When Nb₅Hf₃N₈ (space group Fmm2) (+3% (001) biaxial strain) is calculated with LDA, the theoretical electronic band gap is 0.00 eV.
When AlGa₅As₃Sb₃ (space group P3m1) is calculated with MACE-MPA-0 (machine-learned potential), the formation enthalpy is -0.24 eV per atom.
We ran TPSS on ordered Ge₀.₆₂₅Sn₀.₃₇₅ (space group Pmm2) (remark: doubtful: it includes the strain energy of another functional's geometry) and found that its formation enthalpy is 0.03 eV per atom.
We ran PBEsol on stannite-type SnZnCu₂Se₄ (uniaxial [001] strain of -3%) and found that its average volume per atom is 22.6 Å3/atom. In experiments on unstrained SnZnCu2Se4 (I-42m), the volume is 22.93 Å³/atom (diffraction).
When NaSrIn3P4 (space group P-43m) is calculated with RPBE+D3, the theoretical electronic band gap is 0.42 eV.
When TaScO₄ (space group I4̄m2) is calculated with PBEsol, the theoretical electronic band gap is 2.68 eV.
When Mg2Si (space group Fm-3m) is calculated with r2SCAN+D3(BJ), the shear modulus (VRH average) is 53.62 GPa, the VRH Young's modulus is 124.6 GPa, the stiffness matrix element C11 is 133.5 GPa, the stiffness matrix element C12 is 25.50 GPa and the stiffness matrix element C44 is 53.38 GPa. In the lab, it shows a shear modulus of 47.6 GPa (single crystal, isotropic average of measured single-crystal elastic constants), a Young's modulus of 120 GPa (antifluorite), a C11 of 121 GPa (300 K), a C12 of 22 GPa and a C44 of 46 GPa.
When SnMgN₂ (space group P3m1) (P = 12 GPa) is calculated with PBEsol, the lattice constant a is 3.338 angstrom, the cell parameter along the c axis is 5.362 angstrom, the density is 5.489 g/cm³, the mean nearest-neighbour (NN) spacing is 1.999 angstrom, the d_min(Mg–first shell) is 2.004 angstrom and the distance from Mg to its farthest first-shell neighbor is 2.054 angstrom.